Task: estimate the PBEsol result for CoNi5 (space group Cmmm).
Answer: average volume per atom 10.4 Å³ per atom

Task: estimate the PBEsol result for Mn$_{2}$Ni$_{2}$PdCu (space group I4/mmm, tetragonal) (ordered, space group I4/mmm, 67% unlike pairs).
Answer: average volume per atom 12.3 Å³ per atom

Q: What does PET-OMat-S (machine-learned potential) give for Mg$_{4}$La$_{4}$CdHg$_{3}$In$_{4}$ (space group P-43m, cubic)?
A: The average volume per atom is 26.5 Å³ per atom.

Task: estimate the optB88-vdW result for C$_{6}$FI$_{2}$N$_{3}$O$_{6}$ (space group C2, monoclinic) (external pressure of 1 GPa).
Answer: average volume per atom 14.9 Å³ per atom

Q: What does rVV10 give for Ge2H12B2N2 (space group P21/c)?
A: The average volume per atom is 9.6 Å³ per atom.

Task: estimate the MS-PBEl result for Zr$_{6}$CrAs$_{2}$ (space group P-62m, hexagonal) (external pressure of 20 GPa).
Answer: average volume per atom 17.2 Å³ per atom

Q: What does r2SCAN+rVV10 give for Ge$_{2}$Cd$_{2}$SeTe$_{3}$ (space group P3m1, trigonal)?
A: The average volume per atom is 32.6 Å³ per atom.

Q: What does MACE-MPA-0+D3(BJ) (machine-learned potential) give for C6H13ClN2 (space group Cmc21) (at 3 GPa) (remark: doubtful: it relaxed to a cell whose proportions differ from the given one's by over 8%)?
A: The average volume per atom is 8.1 Å³ per atom.
Experiment gives C6H13ClN2 (Cmc21) at ambient pressure a volume of 8.63 Å³/atom (295 K, diffraction).

Task: estimate the r2SCAN result for LiGaSe$_{2}$ (space group P-4m2, tetragonal).
Answer: average volume per atom 23.0 Å³ per atom
Experiment gives LiGaSe2 (Pna21) a volume of 22.98 Å³/atom (diffraction).

Task: estimate the PET-MAD-S 1.6 (machine-learned potential) result for Ag$_{6}$Si$_{2}$O$_{7}$ (space group P2/c, monoclinic) (+3% uniaxial strain parallel to [010]).
Answer: average volume per atom 13.6 Å³ per atom
In experiments on unstrained Ag6Si2O7 (P2/c), the volume is 13.57 Å³/atom (diffraction).

Q: What does PBEsol give for In$_{2}$Al$_{4}$PSb$_{5}$ (space group P3m1, trigonal)?
A: The average volume per atom is 29.4 Å³ per atom.

Q: What does MEAM (force field) give for Fe$_{5}$CoNi (space group Cm, monoclinic) (under biaxial strain of -3% in the (100) plane)?
A: The average volume per atom is 11.5 Å³ per atom.

Q: What does r2SCAN+D3(BJ) give for WSnS$_{2}$Se$_{2}$ (space group R3m, rhombohedral) (external pressure of 3 GPa)?
A: The average volume per atom is 20.2 Å³ per atom.

Task: estimate the LDA result for ZrSe$_{2}$ (space group Pca2$_{1}$, orthorhombic).
Answer: average volume per atom 22.0 Å³ per atom

Q: What does HSE06 give for TiPt$_{2}$Al$_{5}$ (space group I4/mmm, tetragonal)?
A: The average volume per atom is 15.1 Å³ per atom.

Task: estimate the rev-vdW-DF2 result for W$_{2}$Mo$_{2}$SSe$_{7}$ (space group P3m1, trigonal).
Answer: average volume per atom 20.2 Å³ per atom